DFT results

* Na2ZnS2 in P21/c: DFT (PBE) volume 21.8 Å³/atom
* FeCoSeTe, ultrathin sheet: DFT-LDA (remark: doubtful) computed band gap 0.00 eV
* AuGaCl4 in C2/m: PBE+D3(BJ) computed band gap 1.00 eV
* NiPtCu6 in Fm-3m: r2SCAN meta-GGA (remark: without LO-TO splitting) top optical phonon 272 cm-1
* wurtz-stannite Li2CdSnS4, +3% biaxial strain in (010), no Poisson relaxation: r2SCAN meta-GGA mean distance to the nearest neighbour 2.455 Å, shortest distance from Li to its first shell of neighbours 2.483 Å, longest distance from Li to its first shell of neighbours 2.530 Å
* MnFePtNi9 in P3m1, ε_biax = -2.4% in the (0001) plane: DFT (PBEsol) density of states within about 0.4 eV of the Fermi level 1.110 states/eV per atom, spin polarisation near the Fermi level -33.12 %, largest spin moment on one atom 3.214 μB, energy relative to the unstrained cell 20.43 meV/atom, mean in-plane stress, positive in tension -12.92 GPa
* silver fluoborate in Cmcm, at the lattice parameters of NaBF4: r2SCAN meta-GGA (remark: without LO-TO splitting) top optical phonon 1093 cm-1
* HgCd2STe2 in P3m1: DFT (PBE) shear modulus (Hill average) 13.60 GPa, Young's modulus (Hill average) 36.55 GPa, elastic constant C11 60.36 GPa, elastic constant C12 29.49 GPa, elastic constant C13 25.94 GPa, elastic constant C33 67.20 GPa
* manganese diboride in P6/mmm: r2SCAN meta-GGA (remark: not the ground state) net moment 0.97 μB/atom; vs experiment: saturation moment per atom 0.0833 μB (AlB2 type, bulk magnetic measurements)
* BaLaBiCl8 in C2: DFT (PBEsol) lattice constant a 8.584 Å, lattice constant b 12.59 Å, lattice constant c 5.360 Å, density 4.536 g/cm³, mean distance to the nearest neighbour 2.856 Å, β of the conventional cell 103.6 °
* TiGe in F-43m: RPBE computed band gap 0.30 eV
* Ti3MoAl8 in Amm2: EAM (force field) bulk modulus 57 GPa
* HfW2CN2 in P-3m1: DFT (PBEsol) volume 10.5 Å³/atom
* germanium-IV, ε_biax = +3% in the (110) plane: r2SCAN meta-GGA volume 22.1 Å³/atom; vs experiment: unstrained Ge (Fd-3m): volume 22.63 Å³/atom (298 K, diffraction)
* HfZr2N3 in C2/m: DFT-LDA (remark: doubtful: it includes the strain energy of another functional's geometry) energy relative to the P2/m order -2.611 meV/atom
* NiAs-type baria in P6_3/mmc: DFT (PBEsol) lattice constant a 3.746 Å, lattice constant c 6.538 Å, density 6.410 g/cm³, mean distance to the nearest neighbour 2.711 Å, shortest distance from Ba to its first shell of neighbours 2.711 Å, longest distance from Ba to its first shell of neighbours 2.711 Å; vs experiment: BaO (rock salt, Fm-3m): density 5.992 g/cm³ (298 K, X-ray density)
* Ta3Ga2 in P4/mbm: RPBE (remark: doubtful: it includes the strain energy of another functional's geometry) energy of formation -0.23 eV/atom
* HfTaMoC3 in P-3m1, at p = 15 GPa: DFT-LDA density of states within about 0.4 eV of the Fermi level 0.338 states/eV per atom
* rock-salt vanadium(IV) carbide: optB88-vdW density of states within about 0.2 eV of the Fermi level 0.590 states/eV per atom, mean Fermi velocity 4.490 10⁵ m/s, shear modulus (Hill average) 210.8 GPa, Young's modulus (Hill average) 513.8 GPa, elastic constant C11 638.1 GPa, elastic constant C12 137.2 GPa; vs experiment: shear modulus 159 GPa, Young's modulus 430 GPa (cubic)
* LiMn4O8 in R-3m, uniaxially strained by +1% along [0001]: DFT (PBEsol) lattice constant a 5.635 Å, lattice constant c 15.18 Å, density 4.233 g/cm³, mean distance to the nearest neighbour 1.924 Å, shortest distance from O to its first shell of neighbours 1.892 Å, longest distance from O to its first shell of neighbours 1.926 Å
* zinc pyroarsenate in C2/m, at the lattice parameters of Zn2V2O7: mBJ computed smallest direct gap 3.857 eV
* CsRbCd2F6 in Fm-3m, uniaxially strained by -1% along [111]: RPBE mean electron mass 0.43 m_e
* MoSSe in P6_3mc, ε_biax = +0.8% in the (0001) plane: PBE0 computed smallest direct gap 2.812 eV
* diniobium pentoxide in Pmmn: DFT (PBE) energy relative to the I4/mmm structure -111.5 meV/atom
* Ti3FeSi4 in R3: PET-OMat-S (machine-learned potential) elastic constant C11 209.9 GPa, elastic constant C12 141.5 GPa, elastic constant C13 94.61 GPa, elastic constant C33 251.0 GPa, elastic constant C44 34.43 GPa
* Sr3ZrHfTiO9 in Amm2, at p = 3 GPa: DFT-LDA computed smallest direct gap 2.874 eV
* NbMoSi4 in Cmme: DFT-LDA (remark: doubtful: it includes the strain energy of another functional's geometry) energy of formation -0.54 eV/atom
* Au2Bi in P6_3/mmc, at p = 0.5 GPa: SevenNet-0 (machine-learned potential) volume 22.4 Å³/atom; vs experiment: Au2Bi (Fd-3m) at ambient pressure: volume 20.87 Å³/atom (diffraction)
* titanium(III) nitride, uniaxially strained by -1.5% along [001]: GFN1-xTB (tight binding) lowest optical phonon at the zone centre (negative if imaginary) 270.4 cm⁻¹
* Sr2EuAu8Sn3 in Pnnm: PBE+U largest spin moment on one atom 6.740 μB
* ZnCuOS in Pmmm: DFT (PBE) volume 14.8 Å³/atom
* Sn3GeO4 in C2/m: rev-vdW-DF2 volume 17.5 Å³/atom